Computed values

When tetragonal K3MnH5 (space group #140) is calculated with DFT-r2SCAN, the conduction-band effective mass is 4.30 mₑ. When LiTlGa<sub>2</sub>Cl<sub>8</sub> (space group R-3) is calculated with r2SCAN+rVV10, the calculated minimum vertical band gap in the presence of SOC is 5.05 eV. When Zr<sub>3</sub>Ti<sub>3</sub>GeSi<sub>2</sub> (space group P-62m) is calculated with DFT-r2SCAN, the size of the Ti NMR quadrupolar coupling C<sub>Q</sub> is 11.6 MHz, the max. NQR freq. (Ti) is 2.34 MHz, the V<sub>zz</sub> at the Ge nucleus is -3.09 ×10²¹ V/m², the asymmetry parameter of the electric field gradient at Ge is 0.00, the size of the Ge NMR quadrupolar coupling C<sub>Q</sub> is 14.6 MHz and the max. NQR freq. (Ge) is 2.44 MHz. When C<sub>14</sub>H<sub>15</sub>N<sub>5</sub>S<sub>2</sub> (space group P-1) is calculated with r2SCAN+rVV10, the C 2p orbital occupancy per atom is 2.7, the band center ε_2p − E<sub>VBM</sub> of occupied C states is -5.21 eV, the H 1s orbital occupancy per atom is 0.6, the band center ε_1s − E<sub>VBM</sub> of occupied H states is -6.14 eV, the N 2p orbital occupancy per atom is 3.4 and the band center ε_2p − E<sub>VBM</sub> of occupied N states is -4.90 eV. When PbZrO<sub>3</sub> (space group R-3) is calculated with r2SCAN+rVV10, the electron eff. mass (ab plane) is 0.93 mₑ and the c-axis electron effective mass is 1.8 mₑ. We ran DFT-r2SCAN on HfCd<sub>2</sub>In (space group P4/mmm) and found that its calculated electronic band gap E<sub>g</sub> with SOC included is 0.00 eV. We ran DFT-r2SCAN on Cu17Mg7O24 (space group Pmm2) and found that its closest Cu–O contact distance is 1.90 angstrom and its closest Mg–O contact distance is 2.01 angstrom. When C<sub>2</sub>H<sub>3</sub>KN<sub>10</sub>O<sub>3</sub> (space group P2<sub>1</sub>/c) is calculated with r2SCAN+rVV10, the m<sub>e</sub>* at 2° from the (100) plane normal is 11 mₑ and the electron m* (∥ b) is 20 mₑ. When Y<sub>3</sub>Au<sub>2</sub>Zn<sub>9</sub> (space group Immm) is calculated with DFT-r2SCAN, the spectral width of the hyperbolic regime is 0.00 eV and the mean imaginary part of the interband dielectric function from 800 to 2500 nm is 49. When SrNbO<sub>2</sub>N (space group Ima2) is calculated with r2SCAN+SOC, the electronic band gap at the r2SCAN+SOC level is 0.86 eV. In the lab, SrNbO2N (alloy, I4/mcm) shows a band gap of 1.9 eV (optical absorption edge). When trigonal KYZnBr6 (space group #163) is calculated with r2SCAN+rVV10, the splitting of the top two valence bands is 0.00 eV. We ran DFT-r2SCAN on Zr<sub>3</sub>PdPt<sub>2</sub>Al<sub>3</sub> (space group P-62m) and found that its C<sub>abs</sub>/V of a small sphere in water (400–700 nm) is 14 μm²/μm³ and its C<sub>abs</sub>/V of a small sphere in water (700–1350 nm) is 4.0 μm²/μm³. When Tl<sub>3</sub>Zn<sub>2</sub>MnF<sub>9</sub> (space group P-3m1) is calculated with DFT-HSE06, the highest Mn on-site moment magnitude within atom-centered spheres is 4.29 Bohr magnetons. When Sc<sub>2</sub>TaRu<sub>3</sub> (space group P4/mmm) is calculated with DFT-r2SCAN, the bare plasma frequency ω<sub>pl</sub> is 5.03 eV, the root-mean-square Fermi velocity is 7.76 ×10⁵ m/s, the product of electrical resistivity ρ and carrier mean free path λ is 15.5 ×10⁻¹⁶ Ω m², the lowest Drude plasma frequency is 4.38 eV, the max. plasma freq. is 5.32 eV and the product of resistivity and electron mean free path along the most favourable axis is 13.6 ×10⁻¹⁶ Ω m². We ran r2SCAN+rVV10 on Ag2TaSe4 (space group P-42m) and found that its L* value is 50, its colour parameter a* is 3, its b* value is -15 and its CIELAB chroma C* is 16. When La<sub>2</sub>NiSn<sub>3</sub> (space group Cm) is calculated with DFT-r2SCAN, the B<sub>0</sub> is 67 GPa. We ran r2SCAN+rVV10 on Cs<sub>2</sub>SeBr<sub>4</sub>Cl<sub>2</sub> (space group I4/mmm) and found that its size of the Cl NMR quadrupolar coupling C<sub>Q</sub> is 42.7 MHz and its max. NQR freq. (Cl) is 21.3 MHz. We ran r2SCAN+rVV10 on C<sub>7</sub>H<sub>6</sub>S<sub>5</sub> (space group P-1) and found that its effective mass m<sub>n</sub>* for electrons 14° away from [1−11] is 1.3 mₑ, its effective mass m<sub>n</sub>* for electrons 22° away from [110] is 2.7 mₑ and its effective mass m<sub>n</sub>* for electrons 14° away from [10−1] is 3.2 mₑ. When K<sub>2</sub>NbI<sub>8</sub> (space group C2/m) is calculated with r2SCAN+rVV10, the local magnetic moment on Nb is 0.19 Bohr magnetons. We ran r2SCAN+U on UO2 (space group Fm-3m) and found that its spacing between the uppermost valence band and the next one of like spin is 0.19 eV. We ran r2SCAN+U on MnF2 (space group P42/nmc) and found that its atomic volume is 11.7 Å³/atom. As measured, MnF2 (P42/mnm) has a volume of 13.11 Å³/atom (diffraction). When NaPSe<sub>4</sub> (space group Ama2) is calculated with r2SCAN+rVV10, the electron mass parallel to the a-axis is 0.051 mₑ, the c-axis electron effective mass is 6.2 mₑ and the electron m* (∥ b) is 7.2 mₑ. We ran r2SCAN+rVV10 shifted to the HSE06 gap on C<sub>30</sub>H<sub>32</sub>N<sub>2</sub> (space group P-1) and found that its direct absorption edge (α = 1 μm⁻¹) is 4.72 eV, its calculated excess of the optical onset over the energy gap is 0.14 eV, its direct absorption edge (α = 10 μm⁻¹) is 5.43 eV, its direct contribution to the absorption coefficient at 589 nm is 0.00 per μm and its maximum theoretical PV efficiency for a 0.5-micrometer-thick absorber (direct absorption only) is 0.0 %. When ordered SnI<sub>1.75</sub>Br<sub>0.25</sub> (space group P3m1) is calculated with r2SCAN+rVV10, the splitting of the top two valence bands is 0.09 eV.